DFT results

1. SnI2 (P3m1): rVV10 lowest zone-center optical phonon frequency (negative if imaginary) 16.45 cm-1
2. MoN4TiZr2 (P3m1, no. 156): DFT-r2SCAN (remark: doubtful) bulk modulus B_0 264 GPa
3. rock-salt NZr, biaxially strained by +0.8% in the (110) plane: DFT-r2SCAN average volume per atom 12.2 Å3/atom [experiment: unstrained NZr (Fm-3m): volume 11.99 Å³/atom (diffraction)]
4. AlGeNi (F-43m, no. 216): DFT-HSE06 theoretical electronic band gap 0.00 eV
5. Se3Ta2 (P2_1/m, no. 11), biaxially strained by -2.4% in the (100) plane: DFT-PBEsol average volume per atom 18.8 Å3/atom
6. LaYPd2O5 (Pm): r2SCAN+D3(BJ)-ATM static ε_r 17.3
7. Hg4SSeTe2 (Cm, no. 8): PET-OMat-S+D3(BJ) (machine-learned potential) highest Gamma-point phonon wavenumber of the calculated cell 218.7 cm-1, energy relative to the composition-weighted average of Hg4SSe3 and Hg4STe3 in their Cm forms 2.269 meV atom⁻¹
8. CaIrLa (I4mm, no. 107): DFT-r2SCAN formation energy -0.46 eV atom⁻¹
9. ScAuS2 (R3m): mBJ theoretical smallest direct gap 2.024 eV
10. Cd3MgSSeTe2 (Pm, no. 6): DFT-PBEsol average electron effective mass 0.08 m₀
11. F6InY (Fm-3m, no. 225): MS-B86bl formation energy -3.19 eV atom⁻¹
12. TaZn3 (P4/mmm): DFT-HSE06 formation energy -0.02 eV atom⁻¹
13. HfOSc2V (P4/mmm, no. 123): DFT-PBEsol (remark: not the ground state) lowest zone-center optical phonon frequency (negative if imaginary) 117.2 cm-1
14. Ag3AuSe2 (R32, no. 155): DFT-PBEsol elastic constant C33 180.6 GPa, elastic constant C44 7.16 GPa, Poisson's ratio (Hill) 0.425, speed of sound (longitudinal, polycrystalline) 3.101 km s⁻¹, polycrystalline transverse sound velocity 1.122 km s⁻¹, θ_D^el 136.8 K
15. FeGe3Rh4 (P4/mmm, no. 123): DFT-PBEsol crystal density 10.41 g/cm^3, mean nearest-neighbour distance 2.586 Å, lattice parameter a 3.087 Å, unit cell dimension c 11.47 Å, average Rh-site bond length (14 nearest neighbors) 2.784 Å
16. AuTi2 (I4/mmm, no. 139): DFT-PBEsol average volume per atom 16.6 Å3/atom
17. Br6Tl2Zr (R-3, no. 148): rVV10 (remark: doubtful: the cell is unstable against strain in DFT) elastic constant C11 23.01 GPa, elastic constant C12 18.23 GPa, elastic constant C13 16.53 GPa, elastic constant C33 33.49 GPa, elastic constant C44 1.71 GPa
18. Al2As3In2P (C2/m, no. 12): DFT-HSE06 DOS near E_F (about ±0.4 eV) 0.323 states/eV per atom, energy relative to the composition-weighted average of In4PAs3 and Al4PAs3 in their C2/m forms 28.05 meV atom⁻¹
19. CoPd3 (P4/mmm, no. 123), biaxially strained by -1% in the (001) plane: SOGGA (remark: doubtful) average electron speed at the Fermi level 3.699 10⁵ m/s
20. HfSiW (Pnma, no. 62): PET-OMat-S (machine-learned potential) lowest zone-center optical phonon frequency (negative if imaginary) 98.82 cm-1
21. NaAg3HfS4 (P-43m): DFT-PBEsol elastic constant C44 9.93 GPa, Poisson's ratio (Hill) 0.339, speed of sound (longitudinal, polycrystalline) 3.412 km s⁻¹, polycrystalline transverse sound velocity 1.685 km s⁻¹, θ_D^el 194.5 K
22. O4Pb3 (Pbam, no. 55), +1.5% [010] uniaxial strain: DFT-r2SCAN lattice parameter a 6.934 Å, lattice constant b 10.10 Å, unit cell dimension c 3.438 Å, crystal density 9.460 g/cm^3, mean nearest-neighbour distance 2.231 Å, minimum first-shell coordination distance d_min of O 2.172 Å [experiment: unstrained O4Pb3 (minium, P42/mbc): density 9.1 g/cm³ (given as specific gravity)]
23. BC4Ga3K4 (Imm2, no. 44): DFT-HSE06 average volume per atom 16.5 Å3/atom
24. AsN3Zn2 (Cmc2_1, no. 36): DFT (LDA) formation energy -0.41 eV atom⁻¹
25. MgS3Se3Zn5 (P3m1, no. 156), biaxially strained by -1.2% in the (0001) plane: DFT-PBEsol average volume per atom 21.0 Å3/atom
26. CNRu2Ti2 (Imm2, no. 44): PET-OMAD-S (machine-learned potential) (remark: without LO-TO splitting) highest Γ-point phonon frequency 664 cm-1
27. AsS2Sb3Se4 (Cm, no. 8): BEEF-vdW theoretical smallest direct gap 0.776 eV
28. GeSiSn2 (P-4m2, no. 115), biaxially strained by -1.5% in the (001) plane: revTPSS average volume per atom 27.6 Å3/atom
29. S3SeSn2 (P3m1, no. 156): r2SCAN+D3(BJ) (remark: doubtful: it relaxed to a cell whose proportions differ from the given one's by over 8%) theoretical electronic band gap 0.00 eV
30. Al6Hf2Y (P6/mmm, no. 191): MS-B86bl formation energy -0.38 eV atom⁻¹
31. Ag8CuNi (Cmmm, no. 65): MS0 theoretical electronic band gap 0.00 eV
32. CsGaS2-mC16 (C2/c, no. 15): DFT-r2SCAN (remark: without LO-TO splitting) highest Γ-point phonon frequency 390 cm-1